Computed values

Compound	Space group	System	Functional	Remark	Result	experiment
PbThOS2	P4/nmm	-	r2SCAN+rVV10	-	density 8.21 g/cm³; energy above competing phases 50 meV/atom; cohesive energy 5.92 eV/atom	-
CdP2H6I2	Cmc21	-	r2SCAN+rVV10	-	calculated least direct gap 3.45 eV	-
LaSbSe(110) surface	I4/mmm	-	r2SCAN+rVV10	-	surface energy 0.7 J/m²	-
KPbOF	P4/nmm	-	r2SCAN+rVV10	-	density 5.24 g/cm³; energy above competing phases 95 meV/atom; cohesive energy 3.96 eV/atom	-
AgAlS2	P3m1	(20-21) surface	r2SCAN+rVV10	-	surface energy 0.6 J/m²	-
B2 MgAu	Pm-3m	(111) surface	r2SCAN	-	work function 3.9 eV	-
Sr2NiNbO6	R-3	-	r2SCAN	-	density 5.86 g/cm³; energy above competing phases 4 meV/atom; cohesive energy 5.85 eV/atom; states at Fermi level 0.14 per eV per atom	-
potassium iodate (KIO3)	R3c	-	r2SCAN	-	density 4.01 g/cm³; energy above competing phases -91 meV/atom; cohesive energy 3.13 eV/atom	KIO3 (P1): density = 3.89 g/cm³ (298 K)
uranium trisilicide (USi3)	Pm-3m	(211)-oriented surface	r2SCAN	-	work function 3.8 eV	-
PaSi(021) surface	Cmcm	-	r2SCAN	-	surface energy 1.6 J/m²	-
UAu2Pb	P4/mmm	-	r2SCAN	-	formation energy -0.2 eV per atom	-
BaGa2SiTe6	I222	-	r2SCAN+rVV10	-	formation energy -0.6 eV per atom	-
Be-doped GaP (10^18.3 cm⁻³) grown at 900 °C with an anion share of 0	-	-	HSE (33% exact exchange) defect and phase energies in mass action	-	log10 of the solubility per cm³ 18.53; supersaturation -0.0891 eV	-
Ca2AlF7	C2/m	-	HSE06	-	calculated least direct gap 9.05 eV	-
ThRu3Si2	P6/mmm	compare: mixture	PBE	-	volume in PBE 16.57 Å³ per atom; formation energy in PBE -0.730 eV per atom	-
calcite-type InBO3	R-3c	-	r2SCAN	-	hole mass in the heaviest direction 4.06 mₑ; holes' distance to the next band at their edge 0.52 eV; electrons' least distance to the next band, among the states near their edge 3.41 eV; holes' least distance to the next band, among the states near their edge 0.19 eV	-
calcium ferrite-type CaAl2O4	Pnma	neutral Ca vacancy	r2SCAN	-	change of the net moment by a vacancy 0.00 μB	-
LaOs2P2	I4/mmm	-	PBE	-	density 10.66 g/cm³; cohesive energy 6.38 eV/atom; states at Fermi level 0.59 per eV per atom	-
Ga-doped Ge (10^19.8 cm⁻³) grown at 600 °C	-	-	HSE (25% exact exchange in Si, 33% in Ge) defect energies with mass action	in holes, at the solubility limit	log10 of the doping limit per cm³ 20.46	-
monoclinic arsenic triselenide	P21/c	-	r2SCAN+rVV10	-	volume 26 Å³ per atom	volume = 25.62 Å³/atom (diffraction)
actinium oxybromide (AcOBr)	P4/nmm	-	DD-r2SCANH with spin-orbit coupling	-	calculated band gap 6.1 eV	-
Al3Sc (L12) at Sc richness 0.2	-	-	PBE	-	mean work function 4.22 eV; mean surface stress 1.64 N/m	-
cubic SrF2	Fm-3m	-	r2SCAN+rVV10	-	volume 16 Å³ per atom	volume = 16.26 Å³/atom (diffraction)
NiGaSi(111) surface	F-43m	no spin	r2SCAN	-	surface energy 1.4 J/m²	-